[r²SCAN] AgCl6Rb2Sb in Fm-3m: V/N = 29.9 A^3/atom
[PET-OMAD-S (machine-learned potential)] osbornite (NTi), uniaxial [110] strain of -1% (remark: without LO-TO splitting): highest optical phonon frequency at Γ = 542 cm^-1
[GGA-PBEsol] Ga2La in P6/mmm: softest optical mode frequency at q = 0 (negative if unstable) = 49.82 cm^-1
[PBE+D3(BJ)] t-Te, uniaxial [11-20] strain of +2%: V/N = 32.3 A^3/atom [expt.: unstrained Te (P3121): volume 33.94 Å³/atom (diffraction)]
[GGA-PBEsol] Ce in P63/mmc (remark: doubtful): N(E) within ~0.4 eV of EF = 3.175 states/eV per atom
[PBE+D3(BJ)] HfS2Se2W in P3m1, cell parameters taken from WMoS2Se2: N(E) within ~0.2 eV of EF = 0.342 states/eV per atom
[HSE06@PBE] spinel O4Rh2Zn: computed minimum direct band gap = 2.650 eV [expt.: band gap 2.1 eV (normal spinel, approximate; ligand-field gap)]
[AM05] CoO4SrY in Cmcm, Amm2 ordering, 78% unlike pairs: N(E) within ~0.4 eV of EF = 0.395 states/eV per atom, degree of spin polarisation around EF = -54.95 %, largest local spin magnetic moment μ_spin = 0.818 μB
[optB86b-vdW] B2H8Mg in P4_2nm, biaxially strained by +0.5% in the (100) plane: computed minimum direct band gap = 5.410 eV
[PET-OMat-S (machine-learned potential)] C2SiTi in R3m: elastic stiffness c44 = 30.06 GPa, Poisson's ratio νH in the Hill approximation = 0.329, speed of sound (longitudinal, polycrystalline) = 8.658 km s⁻¹, aggregate shear-wave velocity VS = 4.375 km s⁻¹, θD^el = 639.0 K
[r2SCAN+rVV10] TaMoSe2Te2 in P-6m2 (remark: doubtful: it includes the strain energy of another functional's geometry): formation energy per atom = -0.47 eV/atom
[SevenNet-0 (machine-learned potential)] Fe2Co4InGe in R-3m: elastic stiffness c44 = 33.87 GPa, Poisson's ratio νH in the Hill approximation = 0.403, speed of sound (longitudinal, polycrystalline) = 5.468 km s⁻¹, aggregate shear-wave velocity VS = 2.205 km s⁻¹, θD^el = 320.5 K
[PBE+D3] antiperovskite La3AlN in Pm-3m, at 1 GPa: N(E) within ~0.2 eV of EF = 0.529 states/eV per atom
[MACE-MPA-0 (machine-learned potential)] AgAuZn2 in P4/mmm (remark: without LO-TO splitting): highest optical phonon frequency at Γ = 154 cm^-1
[GGA-PBEsol] CrPtTe4 in P-3m1: V/N = 24.6 A^3/atom
[DFT-LDA] CdI2, atomically thin sheet: E_vac − E_VBM = 6.48 eV
[r2SCAN+rVV10] Pb3HfTi2O9 in Cmmm (remark: doubtful): mh* (harmonic average over directions) = 0.490 m₀
[r²SCAN] ilmenite-type MnNiO3: computed bandgap = 1.56 eV [expt.: MnNiO3 (rhombohedral, R-3): band gap 2.2 eV (nanostructure, UV-visible absorption)]
[GGA-PBE] CuGa2Mn in P4/mmm (remark: doubtful: it includes the strain energy of another functional's geometry): formation energy per atom = -0.06 eV/atom
[PBE0@PBE] GaO6Pb2Sb in P4/mmm, biaxially strained by +1% in the (100) plane: computed bandgap = 2.41 eV
[GGA-PBE] rutile GeO2 in P42/mnm, at 5 GPa: computed minimum direct band gap = 1.483 eV [expt.: GeO2 (rutile, P42/mnm) at ambient pressure: optical gap 5.35 eV (direct-allowed transition)]
[DFT-LDA] Cl4Hf in P2/c, biaxially strained by -0.75% in the (001) plane: V/N = 24.3 A^3/atom [expt.: unstrained Cl4Hf (P2/c): volume 27.35 Å³/atom (diffraction)]
[GGA-PBEsol] ordered Sn0.25Ge0.125Si0.625 in R3m, biaxially strained by -1% in the (100) plane: strain-induced change in total energy = 2.240 meV per atom, ⟨σ∥⟩ (tension positive) = -1.572 GPa
[AM05] CrMnTe2 in P-3m1, on the lattice of CrFeTe2: magnetic moment = 1.42 μ_B/atom
[PW91] CoFe2Pd in P4/mmm: N(E) within ~0.2 eV of EF = 0.639 states/eV per atom, average electron speed at the Fermi level = 3.553 10⁵ m/s, degree of spin polarisation around EF = -55.82 %, largest local spin magnetic moment μ_spin = 2.982 μB
[GGA-PBEsol] γ-MgH2 in Pbcn, started as Pca21: V/N = 9.8 A^3/atom [expt.: MgH2 (P42/mnm): volume 10.27 Å³/atom (diffraction)]
[SevenNet-0 (machine-learned potential)] Co3F8Li4O in Cm, (100) biaxial strain, ε∥ = +2%, ε⊥ = 0: strain-induced change in total energy = 3.512 meV per atom, ⟨σ∥⟩ (tension positive) = 2.714 GPa
[r²SCAN] columbite O2Ti (remark: doubtful): electron band mass = 2.01 m₀ [expt.: O2Ti (anatase, I41/amd): electron mass 1 m_e (approximate)]
[r²SCAN] NbTe4W, atomically thin sheet: work function Φ = 5.07 eV
[PET-OMAD-S (machine-learned potential)] AgSnAs in P42/mmc: V/N = 25.3 A^3/atom
[r²SCAN] Hg2TeS in Cm, on the lattice of Cd2TeS: computed bandgap = 0.00 eV
[HSE06@PBE] AgCl6Cs2Ga in P-3m1: computed bandgap = 3.84 eV